DFT results

According to MACE-MPA-0 (machine-learned potential), GaAs has an atomic volume of 23.6 Å3/atom. Measurements on GaAs (F-43m) find a volume of 22.59 Å³/atom (diffraction).

At the r2SCAN level, a neutral Zn vacancy in MgZnO₂ [P4̄m2, tetragonal] (cell size N_atoms = 32) shows a total magnetic moment per cell of 2 Bohr magnetons and a maximum site-projected spin moment of 0.315 Bohr magnetons.

At the PBE level, a neutral Al vacancy (site 1 of 6) in CoPt₃Al₆ [P3m1, trigonal] (relative to the pure elements, supercell of 30 atoms) (remark: doubtful: it includes the strain energy of another functional's geometry) shows an energy of formation of 2.93 eV.

According to PET-MAD-S 1.6 (machine-learned potential), BaZnAsF [P4/nmm, tetragonal] has an atomic volume of 21.5 Å3/atom.

At the PET-OMat-S (machine-learned potential) level, ZrTiNi₈As₄ [Cmmm, orthorhombic] shows an atomic volume of 13.1 Å3/atom.

At the PBE level, the (110) surface of AgTaS3 [Cmcm] (9.9 Å film) shows an E_vac − E_VBM of 5.58 eV.

According to PBEsol, P incorporated on the N sublattice (next to 6 Mo) in WMo₃N₄ [P3̄m1, trigonal] (1 out of 16) has a DOS near E_F (about ±0.4 eV) of 0.414 states/eV per atom.

According to PBEsol, Al4NiAg3 [R-3m] (remark: doubtful: it includes the strain energy of another functional's geometry) has a mixing enthalpy with respect to R3̄m AlAg and R3̄m AlNi of 49.70 meV atom⁻¹.

According to PBE, a neutral N vacancy (next to 3 Hf and 3 Nb) in Hf₂Zr₂NbN₅ [R3m, rhombohedral] (relative to the pure elements, supercell of 40 atoms) (remark: doubtful) has an energy of formation of 2.07 eV.

At the PBE+D3(BJ) level, InGaS2 [P-3m1] shows an atomic volume of 23.9 Å3/atom.

At the PBE+D3(BJ) level, a two-dimensional crystal of 2H-SnS₂ (3 ML) shows a calculated minimum vertical band gap of 1.720 eV. When bulk SnS2 (P-3m1) is measured, the smallest direct gap is 2.88 eV (optical measurement).

According to PBEsol, the (0001) facet of SnGe [R3̄m, rhombohedral] (H-capped slab of thickness 21.2 Å) has a WF of 4.44 eV.